Simulation summary

SrPtIn (Pnma) by TM (remark: doubtful: it includes the strain energy of another functional's geometry) → formation enthalpy -0.7 eV/atom
MnZnGa4O8 (F-43m) by r2SCAN0 → maximum local spin moment 4.558 μB
NaMoTl2F6 (Fm-3m), Zn substituting for Tl, 1 in 8 by DFT-PBEsol → lattice constant a 8.602 angstrom, ⟨dNN⟩ (dopant site, 12-fold coordination) 3.208 angstrom, change in average atomic volume 0.639 %
CaY2Te3, (010) slab, about 9 Å thick by DFT (r2SCAN) → calculated band gap 0.0 eV
CsO (cesium peroxide) (Cmce), (110) slab, 8.0 Å film by hybrid DFT (HSE06) → surface energy 0.2 J m-2
KGaSe2 (C2/c), point defect As_Se, 1 in 16 by r2SCAN+D3(BJ)-ATM → total spin moment ms of the cell 1 μB, maximum local spin moment 0.416 μB
NbMoS2Se2 (Pm) by GFN1-xTB (tight binding) (remark: doubtful: it relaxed to a cell whose proportions differ from the given one's by over 8%) → density of states N(E) averaged over approximately EF ± 0.4 eV 0.522 states/eV per atom
CsAuTe2Se (C2/c) by DFT (r2SCAN) → calculated band gap 0.9 eV
Pt2Zn3Ge2 (P6_3/mmc), point defect In_Zn (9-fold site), 1 in 18 by DFT (r2SCAN) → substitutional energy 0.9 eV
MnAlSi (I4mm) by rVV10 → C33 281.4 GPa, C44 184.2 GPa, Poisson's ratio νH in the Hill approximation 0.182, isotropic aggregate VP 8.415 km/s, isotropic aggregate VS 5.247 km/s, Debye temperature from elastic wave velocities 746.7 K
ScZn2BiO6 (R3), point defect Au_Zn (site 2 of 2), 1 in 8 by hybrid DFT (HSE06) (remark: doubtful: it includes the strain energy of another functional's geometry) → substitutional energy 5.2 eV
Sr3Al2As4 (C2/c), point defect Pb_Al, 1 in 8 by hybrid DFT (HSE06) → lattice constant a 13.61 angstrom, length of lattice vector b 10.59 angstrom, c lattice constant 6.903 angstrom, ⟨dNN⟩ (dopant site, 4-fold coordination) 2.775 angstrom, change in average atomic volume 2.313 %
MgAg2GeSe4 (I-4), Pb substituting for Ag (site 2 of 2), 1 in 8 by DFT (r2SCAN) → lattice constant a 6.170 angstrom, c lattice constant 11.20 angstrom, ⟨dNN⟩ (dopant site, 4-fold coordination) 2.926 angstrom, change in average atomic volume 3.121 %
Ti4C3O (R-3m) by DFT (LDA) → density of states N(E) averaged over approximately EF ± 0.2 eV 0.378 states/eV per atom
A15 Zr3Au, point defect V_Au^0, 32-atom cell, Zr-rich by rev-vdW-DF2 (remark: doubtful: it includes the strain energy of another functional's geometry) → formation enthalpy 2.7 eV
Ga4Al2As3P3 (C2) by DFT-PBEsol → Vickers hardness HV from an empirical formula 6.935 GPa, isotropic aggregate VP 5.750 km/s, isotropic aggregate VS 3.306 km/s, Debye temperature from elastic wave velocities 393.6 K
LaAu7Zn5 (C2) by r2SCAN+rVV10 → density of states N(E) averaged over approximately EF ± 0.4 eV 0.334 states/eV per atom
Ag5Al7 (Pm), point defect Au_Ag (site 4 of 5), 1 in 10 by DFT (r2SCAN) → density of states N(E) averaged over approximately EF ± 0.4 eV 0.301 states/eV per atom
MnGa4Al (I4/mcm) by MS1 → density of states N(E) averaged over approximately EF ± 0.4 eV 0.486 states/eV per atom, spin polarization near the Fermi level -11.69 %, maximum local spin moment 1.776 μB
gamma-InSe (R3m), sheet, 2 layers by r2SCAN+D3(BJ) → EA 4.4 eV [experiment: InSe (layered, R3m): electron affinity = 4.45 eV (few layers)]
SrMnSi, (100) slab, about 10 Å thick (on the ordered crystal's own axes) by hybrid DFT (HSE06) → net magnetization 1.1 Bohr magnetons per atom
In2GaBAs4 (Pmm2), point defect C_As (next to 2 B), 1 in 16 by MACE-MPA-0 (machine-learned potential) → substitutional energy 1.3 eV
TaWMo3 (Cm) by PET-OMAD-S (machine-learned potential) → cell volume per atom 16 A^3/atom
Y5Sc3As8 (R-3m), point defect Sc_Y^0 (site 2 of 3), 32-atom cell by MN12-SX → calculated energy gap between occupied and unoccupied states 0.192 eV
ScNb2Rh9 (P4/mmm) by r2SCAN+SOC → density of states N(E) averaged over approximately EF ± 0.4 eV 0.760 states/eV per atom
Ir2In3 (P-3m1) by DFT-PBEsol → density of states N(E) averaged over approximately EF ± 0.2 eV 0.600 states/eV per atom, Hill-averaged shear modulus GH 53.82 GPa, E_VRH 144.3 GPa, C11 218.0 GPa, C12 121.5 GPa, C13 100.7 GPa
Bi2O3 (bismuth(III) oxide) (Pbcn), point defect He_i^0, 40-atom cell by DFT (r2SCAN) → maximum host-atom displacement Δr_max 0.088 angstrom
WP2 (Cmc21), Li substituting for W, 1 in 12 by DFT-PBEsol → density of states N(E) averaged over approximately EF ± 0.4 eV 0.215 states/eV per atom
Fe2PtAu (P4/mmm) by rMS-RPBEl → density of states N(E) averaged over approximately EF ± 0.2 eV 0.621 states/eV per atom, average vF 4.544 10⁵ m/s, spin polarization near the Fermi level -52.89 %, maximum local spin moment 3.053 μB
Ta5Mo (C2/m) by DFT-PBEsol → cell volume per atom 17 A^3/atom
L21 HfNi2Al by CHGNet 0.3.0 (machine-learned potential) → cell volume per atom 14 A^3/atom
VRuRhZn (F-43m), point defect Mo_V, 1 in 8 by optB86b-vdW (remark: doubtful: it includes the strain energy of another functional's geometry) → substitutional energy 1.1 eV